Computed values

YPtNiIn [P6₃mc, hexagonal] by r²SCAN => calculated band gap 0.00 eV
Ti₆NiPt [F4₁32, cubic], 2/2 superlattice by PBEsol => calculated band gap 0.00 eV
NbTe₂ [P6̄m2, hexagonal] by rev-vdW-DF2 => calculated band gap 0.00 eV; vs experiment: NbTe2 (C2/m): band gap 0 eV (a metal, no gap)
PbSeS [P2₁2₁2, orthorhombic], 2/2 superlattice by GW (G0W0 from HSE06) => calculated band gap 1.14 eV
Pd₃CuAgSb [Pmmm, orthorhombic], 1/1 superlattice by mBEEF => calculated band gap 0.00 eV
Ti₂GaZn₃ [R3̄m, rhombohedral] by PBEsol+DMFT => calculated band gap 0.00 eV
Ti₄NiPt [P4/mmm, tetragonal], 1/1 superlattice by r²SCAN => calculated band gap 0.00 eV
AlAg [P6̄m2, hexagonal], 3/3 superlattice by HSE06 => calculated band gap 0.00 eV
Pd₂AuSn [Fm3̄m, cubic] by HSE06 => calculated band gap 0.00 eV
VSe₂H, free-standing 2D crystal, parallel bilayer, Se-on-Se stacking by HSE06+D3 => calculated band gap 2.04 eV
Pt₃Rh₃Mg₄In₂ [P4/mmm, tetragonal], 1/1 superlattice by HSE06 => calculated band gap 0.00 eV
HfTiC [R-3m], 2 + 2 superlattice by PBEsol => calculated band gap 0.00 eV
Hf₃Si [Pm3̄n, cubic] by LDA => calculated band gap 0.00 eV
KGaOTe [Pmm2, orthorhombic] by LAK => calculated band gap 0.00 eV
tetragonal Mo₂B by r²SCAN => calculated band gap 0.00 eV; vs experiment: band gap 0 eV (a metal, no gap)
Rb₂SrCaP₂ [P4̄m2, tetragonal] by r²SCAN => calculated band gap 1.74 eV
In₃Ga₃P₄As₂ [C222, orthorhombic], 2/2 superlattice by r²SCAN0 => calculated band gap 2.25 eV
Ca2Mg2TaNbN6 [C2], 1 + 1 superlattice by LDA => calculated band gap 1.28 eV
LaCuO₃ [R3̄c, rhombohedral] by MS-PBEl => calculated band gap 0.00 eV
MnSnNi₆ [P4/mmm, tetragonal], 1/1 superlattice by MS-PBEl => calculated band gap 0.00 eV
chalcopyrite ZnSiAs₂ by M06-2X => calculated band gap 3.77 eV; vs experiment: band gap 1.7 eV (chalcopyrite, 300 K, direct)
AlB2-type VB2 [P6/mmm] by AM05 => calculated band gap 0.00 eV; vs experiment: band gap 0 eV (a metal, no gap)
VSnO₄ [Cmmm, orthorhombic], 1/1 superlattice by HSE06 => calculated band gap 2.75 eV
V2CoNiSi2 [P-6m2], 1 + 1 superlattice by HSE06 => calculated band gap 0.00 eV
MnP-type NiSi [Pnma] by HSE06 => calculated band gap 0.00 eV; vs experiment: band gap 0 eV (a metal, no gap)
ordered Mg₀.₅Zn₀.₅O [P3m1, trigonal], 1/1 superlattice by HSE06 => calculated band gap 3.52 eV; vs experiment: Mg0.5Zn0.5O (alloy): band gap 4.5 eV (film)
PdCu3 [I4/mmm] by HSE03+SOC => calculated band gap 0.00 eV; vs experiment: PdCu3 (Fm-3m): band gap 0 eV (a metal, no gap)
GdScCu4 [Pmma], 1 + 1 superlattice by MS-PBEl => calculated band gap 0.00 eV
cubic CaSiO₃ perovskite [Pm3̄m, cubic] by SOGGA11-X => calculated band gap 8.12 eV
CrRu₂Zn₂ [I4/mmm, tetragonal] by PBEsol+DMFT => calculated band gap 0.00 eV
Cd₂ZnHgS₄ [Pm, monoclinic], 1/1 superlattice by HSE06@PBE => calculated band gap 1.62 eV
Ag₄SiGeS₂Te₄ [Cm, monoclinic], 2/2 superlattice by B3LYP => calculated band gap 1.20 eV